When brookite TiO2 (space group Pbca) is calculated with r2SCANh, the volume per atom is 11 Å³/atom. Experimentally, it has a volume of 10.72 Å³/atom (diffraction).

We ran rev-vdW-DF2 on ThRu2Ge2 (space group I4/mmm) and found that its volume per atom is 18 Å³/atom.

When triclinic Cr7(PO4)6 (space group P-1) is calculated with r2SCAN+U, the crystal density is 3.83 g/cm3 and the energy relative to the most stable decomposition products is 9 meV atom⁻¹.

We ran derived from AMSET without the carriers' screening of phonons (r2SCAN's bands fitted to HSE06's, with spin-orbit coupling), and from the phonons' Boltzmann equation (r2SCAN+rVV10) on Ga4GeAs2Te (space group I-42m) and found that its p-type zT_max at 600 K with κ_lat extrapolated from 300 K is 0.214.

When orthorhombic MgCoPt6O12 (space group Pmmm) is calculated with r2SCAN+U, the elastic shear modulus is 80 GPa and the elastic modulus is 213 GPa.

We ran r2SCAN, from the Fermi surface on hexagonal SrZnGa (space group P6_3/mmc) and found that its mean free-carrier plasma frequency ωpl is 4.49 eV.

We ran r2SCAN+rVV10 on a (111)-oriented surface of β-CoAl and found that its E_vac − EF is 4.5 eV.

When rhombohedral BaMn2(PO4)2 (space group R-3) is calculated with r2SCAN+U, the crystal density is 4.41 g/cm3 and the energy relative to the most stable decomposition products is -6 meV atom⁻¹.

When hexagonal LiAcBi (space group P-6m2) is calculated with PBEsol, the elastic shear modulus is 33 GPa and the elastic modulus is 80 GPa.

When tetragonal MgHf3N4 (space group I4/mmm) is calculated with r²SCAN, the spin polarization P of the electric current (P < 0 for minority spin) is 0.00 %, the smallest principal plasma frequency is 4.54 eV, the highest Drude plasma frequency along any direction is 6.74 eV, the resistivity–MFP product is 12.5 10⁻¹⁶ Ω m², the ρλ along the best axis is 10.6 10⁻¹⁶ Ω m² and the ρλ along the worst axis is 19.8 10⁻¹⁶ Ω m².

When tetragonal MnPd12Bi3 (space group P4/mmm) is calculated with r²SCAN, the volume per atom is 17 Å³/atom.

We ran HSE06 on ZnSc2O4 spinel and found that its volume per atom is 12 Å³/atom.

We ran time-dependent r2SCAN on hexagonal CaC6 (space group P6_3/mmc) and found that its position of the main maximum of −Im(1/ε) in TD-DFT is 23.1 eV.

When double perovskite Ca2InTaO6 is calculated with r2SCAN+rVV10 with the gap of HSE06, with independent particles, the thin-film extinction coefficient (k) at λ = 633 nm is 0.00 and the n_film(633 nm) is 2.02.

We ran Boltzmann equation in the hybrid HSE06 on tetragonal AuInSe2 (space group I-42m) and found that its HSE06 BTE fraction of phonon thermal conductivity arising from intermode tunneling at 300 K is 3.80 %, its highest-to-lowest directional ratio of lattice thermal conductivity κl at 300 K obtained by solving the BTE with HSE06 is 5.36, its HSE06-BTE phonon thermal conductivity at 300 K, minimised over all directions is 0.65 W m⁻¹ K⁻¹, its mean relative phonon linewidth at 300 K (BTE, HSE06) is 1.68 % and its average lattice thermal conductivity at 300 K (HSE06) is 2.54 W m⁻¹ K⁻¹.

When monoclinic Cu2MgSiSeS3 (space group Cm) is calculated with r²SCAN, the crystal density is 3.80 g/cm3 and the energy relative to the most stable decomposition products is 16 meV atom⁻¹.

When orthorhombic Hg2BeTe3 (space group Cmc2_1) is calculated with r²SCAN, the ε_inf is 10.37, the minimum optical phonon frequency at q = 0 is 22 1/cm, the max. Gamma-point phonon frequency (incl. LO/TO splitting) is 440 1/cm and the mean polar phonon frequency is 67 1/cm.

We ran r2SCAN, with independent particles on orthorhombic ScAlB3 (space group Cmcm) and found that its thin-film extinction coefficient (k) at λ = 365 nm is 2.02 and its n_film(365 nm) is 3.08.

When cubic La3MgN (space group Pm-3m) is calculated with r2SCAN with the coupling to phonons, the Sommerfeld coefficient γ (r2SCAN, SOC-corrected where applicable) is 16.20 mJ/(mol K²).

We ran r²SCAN on a (101)-oriented surface of orthorhombic BaPd2Sn (space group Pnma) and found that its specific surface energy is 0.7 J m⁻².

We ran r2SCAN+rVV10 on tetragonal Li2ZnSiS4 (space group I-4) and found that its lattice thermal conductivity along the a axis at 300 K from the Boltzmann transport equation with r2SCAN is 8.84 W m⁻¹ K⁻¹, its lattice contribution to the thermal conductivity along b at 300 K (Boltzmann transport, r2SCAN meta-GGA) is 8.84 W m⁻¹ K⁻¹, its lattice thermal conductivity along the c axis at 300 K (BTE, r2SCAN) is 10.94 W m⁻¹ K⁻¹, its r2SCAN BTE mean free path Λ50 at 50% thermal conductivity accumulation at 300 K is 109.9 nm, its Tr(κL)/3 of the isotopically pure material at 300 K (BTE, r2SCAN functional) is 9.83 W m⁻¹ K⁻¹ and its proportion of heat-carrying phonon scattering due to four-phonon interactions in an r2SCAN BTE calculation at 300 K is 9.3 %.

We ran HSE06 on RbLiO (space group Pnma) and found that its maximum phonon frequency ω_max at Γ (HSE06, no NAC) is 677 1/cm, its HSE06 differential Raman cross section per unit volume of the most intense peak above 50 cm⁻¹ is 22.7 10⁻⁹ per cm and steradian, its HSE06 differential Raman cross section per unit volume summed over all non-LO lines above 50 cm⁻¹ is 72.9 10⁻⁹ per cm and steradian, its fraction of the total integrated Raman intensity in the strongest peak (HSE06) is 31 % and its position of the strongest Raman peak (HSE06) is 523 1/cm.

We ran r²SCAN on the (100) surface of CaLaSn2 (space group Amm2) and found that its specific surface energy is 0.7 J m⁻².

When monoclinic TlPm3Te2 (space group C2/c) is calculated with Boltzmann equation in r2SCAN+rVV10 (remark: without scattering by electrons; metallic, and in good metals electrons carry most of the heat; the lattice part leaves out scattering by electrons, so may be too high), the ratio of κL in the most conductive direction to that in the least conductive at 300 K (Boltzmann transport, r²SCAN) is 1.34, the lowest directional κL at 300 K (r2SCAN, phonon BTE) is 10.57 W m⁻¹ K⁻¹ and the average lattice thermal conductivity at 300 K (r2SCAN+rVV10) is 12.2 W m⁻¹ K⁻¹.